Computed values

compound	symmetry	case	functional	remark	result	experimental value
beta-nickel diphosphate	-	-	r²SCAN+U, with faces that a learned potential relaxed and DFT didn't	-	formation energy of a 5 nm particle, from slabs that a learned potential relaxed and DFT didn't -2.015 eV per atom	-
Sc3Sb2Se	Immm, #71	(010) surface plane	DFT (r2SCAN)	on (010), next to Sc	barrier to splitting adsorbed H2 in r2SCAN 1.30 eV; barrier to splitting gaseous H2 in r2SCAN 1.12 eV	-
YHf5N6	C2/m	neutral N vacancy	DFT (r2SCAN)	-	change of the net moment by a vacancy 0.00 μB	-
SnCu72Si23	P-6m2, #187	-	DFT (r2SCAN)	-	volume 12 Å³ per atom	-
antiperovskite PbSr3O	-	(110) surface plane	r²SCAN+rVV10	-	surface energy 0.8 J/m²	-
ordered ZnTe0.8Se0.2	P3m1, #156	-	DFT (r2SCAN)	-	bulk modulus 52 GPa	-
bcc niobium metal	-	spin-paired calculation	DFT (r2SCAN)	-	volume 18 Å³ per atom	Nb (Im-3m): volume = 17.98 Å³/atom (diffraction)
Ru2MgSb	Fm-3m, #225	-	r²SCAN+rVV10	-	bulk modulus 193 GPa	-
AgCu7	Pmmm, #47	-	DFT (r2SCAN)	-	shear modulus 46 GPa; Young's modulus 125 GPa	-
Ba3AsP2	P-62m, #189	-	r²SCAN+rVV10	-	shear modulus 18 GPa; Young's modulus 46 GPa	-
Na2Zn3F8	C2/m	-	an optimally tuned hybrid (PBE-based)	-	tuned share of exact exchange at short range 43.8 %; spread of the Wannier function that it's tuned on 0.57 Å²	-
W2Ta3	I4/mmm, #139	(110) surface plane	DFT-PBEsol	-	work function 4.8 eV	-
Sr3HfO5	I4/mcm	-	r²SCANh	-	volume 16 Å³ per atom	-
HfBa2O4	I4/mmm, #139	-	r²SCAN+rVV10	-	density 7.42 g/cm³; energy above competing phases -9 meV/atom; cohesive energy 6.71 eV/atom	-
Mg12Sc	I4/mmm, #139	-	DFT (r2SCAN)	-	volume 23 Å³ per atom	-
AuNb	P4/nmm, #129	(001) surface plane, slab: large	DFT (r2SCAN)	-	adsorption energy of H by r2SCAN -0.21 eV; adsorption energy of N by r2SCAN -0.89 eV; adsorption energy of H less that of N by r2SCAN 0.68 eV	-
InZn2AgS4	I-42m, #121	-	a hybrid's calculation of manganese's light (HSE06 ΔSCF on r²SCAN+U's structure, scaled to measurement)	-	energy of Mn²⁺'s emission 2.047 eV	-
AlB2-type Ga2Dy	-	-	DFT (r2SCAN)	4f moments left out	net moment 0.0 μB per atom	-
Ca2Rb3F7	P4_2/mnm, #136	(001) surface plane	DFT (r2SCAN)	-	ionization potential 6.9 eV	-
ScLa3O	Pm-3m, #221	-	r²SCAN+rVV10	-	energy of formation -1.3 eV per atom	-
LaCo2GeC	Cmcm	-	DFT (r2SCAN)	-	energy of formation -0.3 eV per atom	-
ScZn2Ge2	P-3m1	(0001) surface, slab: large	DFT (r2SCAN)	-	adsorption energy of H by r2SCAN -0.392 eV; adsorption energy of CO by r2SCAN -0.48 eV; adsorption energy of H less that of CO by r2SCAN 0.08 eV	-
Ta2NbRh3	Pmma	(111) surface	DFT (r2SCAN)	-	surface energy 2.5 J/m²	-
Zn3Se2S	Cc, #9	-	DD-RSH-CAM with spin-orbit coupling	-	theoretical band gap 3.2 eV	-